## NNi₄ (#221), -1.2% biaxial strain in the (001) plane
r²SCAN results
remark: without LO-TO splitting
highest zone-center phonon: 639 cm⁻¹

## OY₃ (#182)
r2SCAN+rVV10 results
volume: 23 Å³ per atom

## YTi2 (R-3m)
GGA-PBEsol results
remark: doubtful
Drude plasma energy (along c): 2.991 eV

## Mo₂N (#166), at 4 GPa
DFT-LDA results
volume: 11 Å³ per atom
observed: Mo2N (I41/amd) at ambient pressure: volume = 11.76 Å³/atom (diffraction)

## AuBS₂ (#122)
r²SCAN results
calculated smallest direct gap: 1.994 eV

## PtRuScZr (#216), +2% biaxial strain in the (001) plane
BLYP results
volume: 19 Å³ per atom

## GeLaNO₂ (#74)
DD-r2SCANH results
calculated smallest direct gap: 2.587 eV

## MgMo₂S₄ (#227)
PET-MAD-S 1.6 (machine-learned potential) results
bulk modulus: 99 GPa

## B₂CHf₃ (#139)
r²SCAN results
formation energy: -0.7 eV per atom

## BS₃Y (#12)
DD-RSH-CAM results
calculated smallest direct gap: 2.942 eV

## Pt4Zn6LiAu (I4/mmm)
GGA-PBEsol results
volume: 14 Å³ per atom

## GeSi₃ (#25)
GGA-PBEsol results
volume: 21 Å³ per atom